First-principles data

compound & symmetry & system & functional & remark & result & experiment \\
\hline
AlGaNAs & Pmm2 & Pmm2 chemical order, 22% hetero-pairs & HSEsol & - & computed electronic band gap 0.00 eV & - \\
ZnCuSn₂O₆ & R3 & - & r²SCAN & - & enthalpy of formation -1.53 eV/atom & - \\
Be2Zn2TeS3 & Cm & - & r²SCAN & - & V/N 19.1 Å³ per atom & - \\
Mn₂Co₂Al₇ & C2/m & under biaxial strain of +2% in the (001) plane, other dimensions fixed & GGA-PBEsol & - & strain energy 11.09 meV/atom; half-trace of the in-plane stress tensor (compression negative) 6.463 GPa & - \\
NaBrF₂ & R-3m & - & GGA-PBEsol & - & computed electronic band gap 1.50 eV & - \\
IrPd₂ & I4/mmm & same cell size and shape as CoPd₂ & PET-OMat-S (machine-learned potential) & - & elastic stiffness c44 157.4 GPa; Hill-averaged Poisson ratio 0.342; aggregate compressional wave velocity V_P 5.250 km/s; transverse sound velocity v_t of the polycrystalline aggregate 2.571 km/s; elastic Debye temperature θ_D 356.9 K & - \\
delafossite AgAlO2 & R-3m & - & SCAN & - & 50th-percentile optical transition energy 5.293 eV & - \\
Cd₂Hg₂SeTe₃ & R-3m & - & PET-MAD-S 1.6 (machine-learned potential) & - & elastic stiffness c11 70.73 GPa; elastic stiffness c12 47.33 GPa; elastic stiffness c13 37.27 GPa; elastic stiffness c33 79.90 GPa; elastic stiffness c44 3.27 GPa & - \\
CdGa4P4S & R3m & +0.75% biaxial strain in the (10-10) plane & r²SCAN & - & V/N 21.3 Å³ per atom & - \\
Ca₂AlNS₂ & Cmc2₁ & - & r²SCAN & - & reciprocal of the direction-averaged inverse hole effective mass 1.872 m0 & - \\
VRh₈ & I4/mmm & pressurized to 3 GPa & GGA-PBEsol & - & computed electronic band gap 0.00 eV & - \\
C₃₈H₂₂ & P2₁/c & - & PET-MAD-S 1.6+D3(BJ) (machine-learned potential) & - & lowest zone-center optical phonon frequency (negative if imaginary) 30.70 cm^-1 & - \\
CdGd₃O & R-3m & under uniaxial strain of -3% in the [0001] direction & HISS & - & net magnetic moment μ 0.00 μ_B/atom & - \\
Hf₂NbTe₆ & C2/m & - & AM05 & - & density of electronic states g(E) within roughly 0.2 eV on either side of the Fermi level 0.506 states/eV per atom & - \\
Sc₂MnTeO₈ & Cmmm & AFM, alternating (010) planes & TPSSh & - & computed electronic band gap 1.90 eV & - \\
Na2CrF6 & P-3 & - & PBE+U & - & enthalpy of formation -2.88 eV/atom & - \\
Cu5RuAl6 & Cmmm & - & LDA & - & V/N 12.6 Å³ per atom & - \\
C₉H₇As₃ & P-1 & - & rVV10 & - & V/N 13.6 Å³ per atom & - \\
A15 Cr3Ru & Pm-3n & - & PET-OMat-S (machine-learned potential) & - & aggregate compressional wave velocity V_P 6.435 km/s; transverse sound velocity v_t of the polycrystalline aggregate 3.294 km/s; elastic Debye temperature θ_D 475.0 K & - \\
VPdS2 & P-6m2 & - & r²SCAN & - & elastic Debye temperature θ_D 410.1 K & - \\
C₃H₃N₇S₃ & P-1 & - & HSE06+D3(BJ) & doubtful: it includes the strain energy of another functional's geometry & enthalpy of formation 0.31 eV/atom & - \\
NiCo₆Pt & P-6m2 & - & GGA-PBEsol & - & V/N 11.0 Å³ per atom & - \\
Hf₃TiTa₄Si₄ & Amm2 & under uniaxial strain of -1% in the [010] direction & LDA & - & density of electronic states g(E) within roughly 0.4 eV on either side of the Fermi level 0.512 states/eV per atom & - \\
CsTlMg₂Sb₂ & P-3m1 & - & MACE-MPA-0 (machine-learned potential) & without LO-TO splitting & highest phonon wavenumber at q = 0 (without LO–TO splitting) 179 cm^-1 & - \\
cubic SrNiO₃ & - & - & HSE12s & doubtful & V/N 11.2 Å³ per atom & - \\
C₃H₁₂GaN & R3m & pressurized to 6 GPa & r2SCAN+D3(BJ) & - & computed minimum direct band gap 6.041 eV & - \\
In₆AlPSb₆ & Imm2 & - & HSE & - & computed minimum direct band gap 0.299 eV & - \\
V₈O₁₅ & P-1 & uniaxial [010] strain of +2.25%, laterally clamped & r²SCAN & - & net magnetic moment μ 0.43 μ_B/atom & - \\
Cr₃C₂ & Cmcm & uniaxial [010] strain of +2.4%, laterally clamped & HSE & - & computed electronic band gap 0.00 eV & unstrained Cr3C2 (Pnma): band gap = 0 eV (metallic, no gap) \\
Ni3Fe & I4/mmm & - & LDA & - & density of electronic states g(E) within roughly 0.2 eV on either side of the Fermi level 1.041 states/eV per atom; average Fermi velocity 2.315 10⁵ m/s; spin polarisation in the vicinity of the Fermi level -63.13 %; highest spin moment of any atom 2.650 μB & Ni3Fe (Pm-3m): ordered moment = 2.97 μB (for Fe, neutron diffraction) \\
ScGe₂ & Cmcm & +2.25% shear, axes [100] and [001] & HISS & - & computed electronic band gap 0.00 eV & unstrained ScGe2 (Cmcm): band gap = 0 eV (a metal, no gap) \\
CClP & I4mm & at 1.5 GPa & HSE06+D3 & - & V/N 27.3 Å³ per atom & - \\